First-principles data

## CaLaRu₂O₆ (space group Fm3̄m)
BLYP results
average DOS within approximately ±0.2 eV of the Fermi level: 0.649 states/eV per atom
spin polarization near the Fermi level: -33.58 %
largest on-site spin moment: 0.807 Bohr magnetons

## OsSb2 (space group Pnnm), +1% uniaxial strain along [100]
r2SCAN results
cell volume per atom: 21.8 Å³ per atom
experimental value: unstrained OsSb2 (Pnnm): volume 21.26 Å³/atom (diffraction)

## rutile niobium dioxide (space group P4₂/mnm)
LDA results
average DOS within approximately ±0.2 eV of the Fermi level: 0.509 states/eV per atom

## HgBa₂CoO₄ (space group P4/mmm), +0.75% uniaxial deformation along [100]
PBEsol results
magnetic moment per atom: 0.23 μB/atom

## TaNbMo2P4 (space group Pmm2)
MACE-MPA-0 (machine-learned potential) results
bulk modulus K: 220 GPa

## ordered W₀.₇₅Mo₀.₂₅O₃ (space group P4mm)
PET-OMat-S (machine-learned potential) results
remark: without LO-TO splitting
maximum zone-center phonon frequency (no LO-TO splitting): 1013 cm-1

## Ca₂SnTeO₆ (space group C2/m), (001)-plane biaxial strain: +0.5%
PBE results
total energy per atom referenced to zero strain: 0.338 meV/atom
half-trace of the in-plane stress tensor (compression negative): 0.992 GPa

## MnTe (space group Cmcm), +1.2% uniaxial strain along [010]
PBE results
average DOS within approximately ±0.4 eV of the Fermi level: 0.538 states/eV per atom
largest on-site spin moment: 4.152 Bohr magnetons
experimental value: unstrained MnTe (P63/mmc): ordered moment 4.35 μB (single crystal, for Mn, single-crystal neutron diffraction at 90 K)

## rhombohedral GeSe (space group R3m), -1% biaxial strain in the (0001) plane
GW (G₀W₀@PBE) results
remark: doubtful: the step to a band edge, which was taken from another method's bands, may not hold here
calculated band gap: 0.17 eV
experimental value: unstrained GeSe (Pnma): band gap 1.0 eV (single crystal, optical absorption)

## ordered Hf₀.₂₅Zr₀.₇₅O₂ (space group Amm2), (001)-plane biaxial strain: -1%
PBEsol results
calculated minimum vertical band gap: 4.194 eV

## In₂AlP₂As (space group P3m1), external pressure of 1 GPa
GFN1-xTB (tight binding) results
cell volume per atom: 24.2 Å³ per atom

## Sr₂ZrNbO₆ (space group P4/mmm)
PBEsol results
ρ: 5.589 g/cm^3
nearest-neighbor distance averaged over all atoms: 2.192 angstrom
unit-cell parameter a: 4.072 angstrom
unit cell dimension c: 8.161 angstrom
average Nb-site bond length (4 nearest neighbors): 2.017 angstrom

## L12 NiPt₃
r2SCAN results
remark: not the ground state
lowest optical phonon frequency at Γ (imaginary shown as negative): 116.4 cm-1

## Ta₂Nb₂AsP₃ (space group Cm), (010)-plane biaxial strain: +2.4%
optB88-vdW results
average DOS within approximately ±0.2 eV of the Fermi level: 0.144 states/eV per atom
total energy per atom referenced to zero strain: 17.69 meV/atom
half-trace of the in-plane stress tensor (compression negative): 6.963 GPa

## Na2ZnVF7 (space group Imma)
PBE+U results
largest on-site spin moment: 1.900 Bohr magnetons

## MoSi (space group P2₁3), (110)-plane biaxial strain: -1.2%
PBE results
cell volume per atom: 14.3 Å³ per atom